DFT results

Calculations on A15 V3Au in Pm-3n (-0.75% biaxial strain in the (111) plane) with MS-PBEl yield an atomic volume of 14.1 Å3/atom. As measured, unstrained V3Au (Pm-3m) has a volume of 15.57 Å³/atom (diffraction). Calculations on TiCo6Ge5 in Cmmm, No. 65 with r²SCAN yield a ΔE_f of -0.10 eV per atom. With GGA-PBEsol, we obtain for MnCo2Pt5 in Cmmm, No. 65 a ρ_calc of 17.31 g cm⁻³, a mean nearest-neighbour distance of 2.675 angstrom, a cell parameter a of 5.373 angstrom, a b of 7.594 angstrom, a lattice constant c of 5.398 angstrom and an average of the 12 shortest interatomic distances from the Pt site of 2.691 angstrom. Calculations on YZn2Ga2 in P4/nmm with GGA-PBEsol yield a ρ_calc of 6.793 g cm⁻³, a mean nearest-neighbour distance of 2.573 angstrom, a cell parameter a of 4.061 angstrom, a lattice constant c of 10.65 angstrom and an average distance from the Zn site to its first coordination shell of 2.496 angstrom. With MACE-MPA-0 (machine-learned potential), we obtain for CaMg2Au2 in I4/mmm, No. 139 a lowest optical phonon frequency at Γ (imaginary shown as negative) of 59.72 cm^-1. With GGA-PBEsol, we obtain for MgCd3S2TeSe in Pm, No. 6 a calculated E_gap of 0.64 eV. With GGA-PBEsol, we obtain for Ni3AuInBi in P-6m2, No. 187 a ΔE_f of 0.25 eV per atom. With GGA-PBEsol, we obtain for CsRbI2O6 in Pm, No. 6 a ΔE_f of -1.12 eV per atom. Calculations on C4H5AsO4S in P-1 with HSE06+D3(BJ) yield a calculated E_gap of 3.93 eV. With r²SCAN, we obtain for In2Au4SbP in I4/mmm, No. 139 a ΔE_f of -0.02 eV per atom. Calculations on NaIrS2 in P-3m1 with GGA-PBEsol yield a stiffness matrix element C13 of 40.57 GPa, a stiffness matrix element C33 of 96.14 GPa, a stiffness matrix element C44 of 26.99 GPa, a Poisson's ratio (Hill) of 0.279, a longitudinal wave velocity of the polycrystalline aggregate of 4.498 km/s and a polycrystalline shear wave velocity of 2.490 km/s. With PET-MAD-S 1.6 (machine-learned potential), we obtain for NiPdSi2O8 in Imm2 an incompressibility of 262 GPa. With r²SCAN+rVV10, we obtain for VMoB2 in Amm2 an electronic density of states near the Fermi level (within about 0.2 eV) of 0.439 states/eV per atom and a mean carrier speed at the Fermi energy of 4.627 10⁵ m/s. With GW (G0W0@HSE06), we obtain for Sr3WS6 in C2/m, No. 12 a calculated E_gap of 1.26 eV. With rVV10, we obtain for C6H18Cr2N12 in R-3 (+1.6% uniaxial strain along [1-100], other dimensions held) a net magnetic moment μ of 0.16 Bohr magnetons per atom. With LDA, we obtain for CaMg5As4 in P-3m1, No. 164 ((0001) plane strained biaxially by -1%) an atomic volume of 21.0 Å3/atom.